{"formula": "Na2Cr(CO3)(PO4)", "sg": "P21/m", "xc": "r2SCAN+U", "largest local spin moment inside an integration sphere [μB]": 2.47}
{"formula": "tetragonal IrNiTa2", "sg": "P4/mmm", "xc": "r2SCAN meta-GGA", "formation energy [eV/atom]": -0.42}
{"formula": "Ba(BF4)2", "sg": "R-3m", "xc": "r2SCAN meta-GGA", "mean Bader charge on barium atoms [e]": 1.81, "mean Bader charge on boron atoms [e]": 2.52, "mean Bader charge on fluorine atoms [e]": -0.86}
{"formula": "hexagonal Au3Ni2La", "sg": "P6/mmm", "xc": "r2SCAN meta-GGA", "density of states at the Fermi level [per eV per atom]": 0.30}
{"formula": "MgMnO2", "sg": "Fd-3m", "xc": "r2SCAN+U", "effective mass of electrons [m_0]": 0.35}
{"formula": "tetragonal MgSr5", "sg": "P4/mmm", "xc": "r2SCAN meta-GGA", "mean Bader charge on strontium atoms [e]": 0.34, "mean Bader charge on magnesium atoms [e]": -1.71}
{"formula": "tetragonal CuTiSiAs", "sg": "P4/nmm", "xc": "r2SCAN meta-GGA", "unscreened intraband plasma energy [eV]": 3.15, "lowest principal unscreened plasma frequency [eV]": 2.11, "lowest plasmon energy ħω_pl [eV]": 18.90, "total solar absorptance of an opaque surface [%]": 47, "luminous transmittance of a 10 nm thick film [%]": 24, "width of the photon-energy range with hyperbolic dispersion [eV]": 0.00}
{"formula": "tetragonal Ni2GdB2C", "sg": "I4/mmm", "measured": "saturation moment per atom 1.2 μB (single crystal, in a saturating field, 1.5 K, extraction magnetometry)", "xc": "r2SCAN meta-GGA", "magnetic moment per atom [μB/atom]": 1.21}
{"formula": "RbNpWO6", "sg": "Imma", "xc": "r2SCAN+U", "Bader volume averaged over Rb sites [Å3]": 31.5, "Bader volume averaged over Np sites [Å3]": 15.2, "Bader volume averaged over W sites [Å3]": 8.5, "Bader volume averaged over O sites [Å3]": 16.4}
{"formula": "tetragonal CuNa5O2S", "sg": "P4/mmm", "xc": "r2SCAN + SOC", "r2SCAN gap with SOC [eV]": 1.99}
{"formula": "tetragonal Au2Pd6Mg", "sg": "P42/mnm", "xc": "r2SCAN meta-GGA", "mean Bader charge on magnesium atoms [e]": 1.64, "mean Bader charge on palladium atoms [e]": -0.14, "mean Bader charge on gold atoms [e]": -0.41}
{"formula": "rhombohedral TcAg2I6", "sg": "R-3", "xc": "r2SCAN+rVV10", "Bader volume averaged over Ag sites [Å3]": 20.8, "Bader volume averaged over Tc sites [Å3]": 16.1, "Bader volume averaged over I sites [Å3]": 39.9}
{"formula": "tetragonal NiCrV2", "sg": "P4/mmm", "xc": "r2SCAN meta-GGA", "average on-site plus induced spin moment μs per V [μB]": 1.57, "average on-site plus induced spin moment μs per Cr [μB]": 1.54}
{"formula": "monoclinic Sn2Rh4La3", "sg": "C2/m", "xc": "r2SCAN meta-GGA", "L* value": 76, "a*": -1, "yellowness (b*)": -1, "chroma (C*ab)": 2}
{"formula": "LiSr2PtN2", "sg": "Pmmm", "xc": "r2SCAN meta-GGA", "Bader volume averaged over Li sites [Å3]": 4.1, "Bader volume averaged over Sr sites [Å3]": 19.1, "Bader volume averaged over Pt sites [Å3]": 29.1, "Bader volume averaged over N sites [Å3]": 20.2}
{"formula": "hexagonal PtZr6As2", "sg": "P-62m", "xc": "r2SCAN meta-GGA", "reflectivity for light of wavelength 450 nm [%]": 52, "reflectivity for light of wavelength 550 nm [%]": 57, "reflectivity for light of wavelength 633 nm [%]": 57, "reflectivity for light of wavelength 650 nm [%]": 58}
{"formula": "monoclinic RhTlF4", "sg": "C2/c", "xc": "r2SCAN meta-GGA", "F 2p orbital occupancy per atom": 5.5, "occupied F 2p band center relative to the valence band maximum [eV]": -4.62}
{"formula": "tetragonal MnKBr2Cl", "sg": "P4/mmm", "xc": "r2SCAN+U+rVV10", "magnetic moment per atom [μB/atom]": 0.00}
{"formula": "monoclinic Co4YbBaO7", "sg": "Cc", "xc": "r2SCAN+U", "depth of the other spin channel's band edge below the valence band maximum [eV]": 0.04, "spin splitting between the conduction band edges [eV]": 2.21}
{"formula": "orthorhombic UCuRbS3", "sg": "Cmcm", "xc": "r2SCAN meta-GGA", "magnetisation μ0M [T]": 0.15}
{"formula": "La2NiRhGe4", "sg": "Amm2", "xc": "r2SCAN meta-GGA", "maximum ρλ over the transport axes [×10⁻¹⁶ Ω m²]": 36.6}
{"formula": "hexagonal Hf2PTe", "sg": "P63/mmc", "xc": "r2SCAN meta-GGA", "V/N [A^3/atom]": 20.9}
{"formula": "rhombohedral Sr6P3N", "sg": "R-3", "xc": "r2SCAN+rVV10", "K0 [GPa]": 36}
{"formula": "orthorhombic Ta2S", "sg": "Pbcm", "xc": "r2SCAN meta-GGA", "density of states at the Fermi level [per eV per atom]": 0.33}
{"formula": "Cu3WSe4", "sg": "P-43m", "xc": "r2SCAN meta-GGA", "unscreened intraband plasma energy [eV]": 1.07, "lowest plasmon energy ħω_pl [eV]": 18.18, "total solar absorptance of an opaque surface [%]": 72, "luminous transmittance of a 10 nm thick film [%]": 52, "average interband dielectric loss factor ε″ over the 800–2500 nm band": 1.4}
{"formula": "monoclinic PaSr2Tl3Te6", "sg": "C2/m", "xc": "r2SCAN+rVV10", "electron density-of-states effective mass [m_0]": 19, "CB effective density of states at 300 K [cm^-3]": 2e+21, "energy separation between the two lowest conduction bands [eV]": 0.07, "hole mass [m_0]": 0.55, "DOS effective mass m*_DOS (holes) [m_0]": 0.54, "effective density of states for holes at T = 300 K [cm^-3]": 1e+19}
{"formula": "monoclinic PtSr4Ba", "sg": "C2/c", "xc": "r2SCAN meta-GGA", "bulk modulus (K) [GPa]": 12.4}
{"formula": "cubic PaCrRa2O6", "sg": "Fm-3m", "xc": "r2SCAN+U", "Ra-site Vzz [×10²¹ V/m²]": 0.008, "ηQ(Ra)": 0.00, "Cr-site Vzz [×10²¹ V/m²]": 0.00, "O-site Vzz [×10²¹ V/m²]": 2.70, "ηQ(O)": 0.01, "O NQCC (absolute value) [MHz]": 1.67}
{"formula": "rhombohedral Bi2Au3K3", "sg": "R-3m", "xc": "r2SCAN+rVV10", "mean Bader charge on potassium atoms [e]": 0.77, "mean Bader charge on gold atoms [e]": -0.49, "mean Bader charge on bismuth atoms [e]": -0.41}
{"formula": "orthorhombic MoZrB2", "sg": "Amm2", "xc": "r2SCAN meta-GGA", "partial DOS of Zr 4d states at EF per eV and Zr atom": 0.20, "partial DOS of Mo 4d states at EF per eV and Mo atom": 0.30, "partial DOS of B 2p states at EF per eV and B atom": 0.035}
{"formula": "ZrCrB4", "sg": "Cmmm", "xc": "r2SCAN meta-GGA", "calculated band-gap energy [eV]": 0.00}
{"formula": "monoclinic Zn2Zr4S", "sg": "C2/m", "xc": "r2SCAN meta-GGA", "C_abs/V of a small sphere in water (400–700 nm) [μm²/μm³]": 18, "C_abs/V of a small sphere in water (700–1350 nm) [μm²/μm³]": 5.8}